Simulation summary

| Crystal | Space group | System | Method | Remark | Result | experiment |
|---|---|---|---|---|---|---|
| HCrO2 | Cc, monoclinic | neutral O self-interstitial (O_i), 32-atom cell | DD-r2SCANH | - | calculated widest gap in the density of states around EF 3.921 eV; calculated ε(lowest unoccupied) − ε(highest occupied) 3.921 eV; cell spin magnetic moment 0.000 Bohr magnetons; max. atomic spin moment ms 2.889 Bohr magnetons | HCrO2 (phase not stated): optical gap = 3.0 eV (n-type inner layer of passive film on Cr, pH 8.5 buffer, photocurrent spectroscopy) |
| In3PAs2 | P21 | neutral As vacancy (site 2 of 2), 24-atom cell | DD-RSH-CAM | - | calculated widest gap in the density of states around EF 0.374 eV; calculated ε(lowest unoccupied) − ε(highest occupied) 0.000 eV | undoped In3PAs2 (alloy, F-43m): band gap = 0.7 eV (0 K, transmission edge and photoluminescence) |
| stannite Cu2CdSnSe4 | - | - | PBEsol0 | doubtful: differences from other cells or methods may come from unequal k-meshes, smearings or other settings | calculated widest gap in the density of states around EF 1.388 eV; calculated ε(lowest unoccupied) − ε(highest occupied) 1.388 eV | band gap = 0.96 eV (tetragonal) |
| Cs3Li2Br5 | Cm, monoclinic | - | evGW0@PBEsol | - | calculated widest gap in the density of states around EF 6.630 eV; calculated ε(lowest unoccupied) − ε(highest occupied) 6.630 eV | - |
| AlB2P2As | Cmc2_1, orthorhombic | neutral B-on-As antisite (B_As), 72-atom cell | HSE06+SOC | - | calculated widest gap in the density of states around EF 0.680 eV | - |
| SnWO5 | C2, monoclinic | Al substitutional on Sn (Al_Sn), 1 in 4 | DFT-HSE06 | doubtful | calculated widest gap in the density of states around EF 2.042 eV | - |
| CaAu2O4 | I4_1/a, tetragonal | Se substitutional on O (Se_O), 1 in 16 | DFT-HSE06 | - | calculated widest gap in the density of states around EF 2.756 eV; calculated ε(lowest unoccupied) − ε(highest occupied) 2.756 eV | - |
| ilmenite-type MgGeO3 | R-3 | - | DFT-HSE06 | - | calculated widest gap in the density of states around EF 6.004 eV; calculated ε(lowest unoccupied) − ε(highest occupied) 6.004 eV | MgGeO3 (Pbca): optical gap = 5.68 eV (polycrystal, 295 K, diffuse reflectance) |
| Sn2HgSe3 | C2/c | As substituting for Se (4-fold site), 1 in 12 | DFT-HSE06 | - | calculated widest gap in the density of states around EF 0.333 eV; calculated ε(lowest unoccupied) − ε(highest occupied) 0.000 eV | - |
| TlHgCl3 | Pnma, orthorhombic | Cd substitutional on Tl (Cd_Tl), 1 in 8 | rev-vdW-DF2 | - | calculated widest gap in the density of states around EF 1.721 eV; calculated ε(lowest unoccupied) − ε(highest occupied) 0.000 eV | undoped TlHgCl3 (Pnma): band gap = 2.74 eV (single crystal, 292 K, optical absorption edge) |
| two-layer pseudowollastonite (CaSiO3) | - | Sn substitutional on Si (Sn_Si) (site 1 of 2), 1 in 6 | DFT (LDA) | - | calculated widest gap in the density of states around EF 3.315 eV; calculated ε(lowest unoccupied) − ε(highest occupied) 3.315 eV | - |
| CdZn3Se2Te2 | R3m, rhombohedral | neutral vacancy on the Se sublattice (V_Se) (next to 4 Zn), 32-atom cell | PBEsol0 | - | calculated widest gap in the density of states around EF 2.093 eV; calculated ε(lowest unoccupied) − ε(highest occupied) 2.093 eV | - |
| Rb2PdHg2Cl8 | C2/m | S substituting for Cl (1-fold site), 1 in 16 | RS-DDH | - | calculated widest gap in the density of states around EF 3.460 eV; calculated ε(lowest unoccupied) − ε(highest occupied) 3.460 eV; cell spin magnetic moment 1 Bohr magnetons; max. atomic spin moment ms 0.367 Bohr magnetons | - |
| FrTlCl3 | R-3 | - | DFT-HSE06 | doubtful | calculated widest gap in the density of states around EF 2.191 eV | - |
| CN | Pnnm, orthorhombic | Cl substitutional on N (Cl_N), 1 in 16 | DFT-r2SCAN | - | calculated widest gap in the density of states around EF 0.792 eV; calculated ε(lowest unoccupied) − ε(highest occupied) 0.792 eV | - |
| Mg3Zn4S2Se5 | R3m | neutral Zn vacancy (site 1 of 4), 42-atom cell | DFT-PBEsol | doubtful: the moment doesn't fit the electron count, so bands are partly filled on this k-mesh | calculated widest gap in the density of states around EF 1.271 eV; calculated ε(lowest unoccupied) − ε(highest occupied) 0.000 eV | - |
| SrAl2Te4 | I422 | neutral Sr vacancy, 28-atom cell | DFT-PBEsol | - | calculated widest gap in the density of states around EF 1.358 eV; calculated ε(lowest unoccupied) − ε(highest occupied) 0.000 eV | - |
| Cd2OS | Cmc2_1, orthorhombic | neutral vacancy on the Cd sublattice (V_Cd) (4-fold site), 32-atom cell | revTPSS | - | calculated widest gap in the density of states around EF 0.395 eV; calculated ε(lowest unoccupied) − ε(highest occupied) 0.000 eV | - |
| GeS | - | freestanding sheet | DFT-HSE06 | - | calculated widest gap in the density of states around EF 3.272 eV; calculated ε(lowest unoccupied) − ε(highest occupied) 3.272 eV | - |
| NaAuI4O12 | P1, triclinic | - | HISS | - | calculated widest gap in the density of states around EF 4.390 eV; calculated ε(lowest unoccupied) − ε(highest occupied) 4.390 eV | band gap = 2.6 eV |
| BiAlB2O6 | C2, monoclinic | Zn substitutional on Al (Zn_Al), 1 in 4 | DFT-HSE06 | - | calculated widest gap in the density of states around EF 4.630 eV; calculated ε(lowest unoccupied) − ε(highest occupied) 0.763 eV; cell spin magnetic moment 1 Bohr magnetons; max. atomic spin moment ms 0.230 Bohr magnetons | - |
| Sr2PbO4-type Cd2SnO4 | - | Si substitutional on Cd (Si_Cd), 1 in 8 | DFT-HSE06 | - | calculated widest gap in the density of states around EF 1.044 eV; calculated ε(lowest unoccupied) − ε(highest occupied) 0.000 eV | - |
| GeNO2 | Pm, monoclinic | - | B3LYP | - | calculated widest gap in the density of states around EF 5.138 eV; calculated ε(lowest unoccupied) − ε(highest occupied) 5.138 eV | - |
| Sc4C3 | I-43d, cubic | Sb substitutional on Sc (Sb_Sc), 1 in 16 | WC | - | calculated widest gap in the density of states around EF 0.595 eV; calculated ε(lowest unoccupied) − ε(highest occupied) 0.595 eV | - |
| Y3CuSiS7 | P6_3, hexagonal | Se substitutional on S (Se_S) (site 1 of 3), 1 in 28 | DD-r2SCANH | - | calculated widest gap in the density of states around EF 3.004 eV; calculated ε(lowest unoccupied) − ε(highest occupied) 3.004 eV | - |
| MgBeCd2Te4 | P1, triclinic | As substitutional on Te (As_Te) (site 1 of 4), 1 in 16 | WC | - | calculated widest gap in the density of states around EF 1.212 eV; calculated ε(lowest unoccupied) − ε(highest occupied) 0.000 eV | - |
| Mg2FeH6 | Fm-3m, cubic | - | DFT-PBEsol | - | calculated widest gap in the density of states around EF 1.774 eV; calculated ε(lowest unoccupied) − ε(highest occupied) 1.774 eV | - |
| GdVO4 | I41/amd | - | DFT-HSE06 | - | calculated widest gap in the density of states around EF 4.458 eV; calculated ε(lowest unoccupied) − ε(highest occupied) 4.458 eV; max. atomic spin moment ms 6.941 Bohr magnetons | - |
| monoclinic Cs2CdI4 | P2_1/m, monoclinic | Ca substitutional on Cd (Ca_Cd), 1 in 4 | sX-LDA | - | calculated widest gap in the density of states around EF 3.544 eV; calculated ε(lowest unoccupied) − ε(highest occupied) 3.544 eV | - |
| Al3B2As5 | Cm | Ge substituting for As (next to 2 Al and 2 B), 1 in 25 | DFT-HSE06 | - | calculated widest gap in the density of states around EF 1.166 eV; calculated ε(lowest unoccupied) − ε(highest occupied) 0.000 eV | - |
| Pb4Se3Te | Cmmm | neutral Pb interstitial, 32-atom cell | revTPSS | - | calculated widest gap in the density of states around EF 0.230 eV; calculated ε(lowest unoccupied) − ε(highest occupied) 0.000 eV | - |
| WAlO4 | C2/m, monoclinic | vanadium substitutional on Al, 1 in 8 | DFT (LDA) | doubtful | calculated widest gap in the density of states around EF 0.572 eV | - |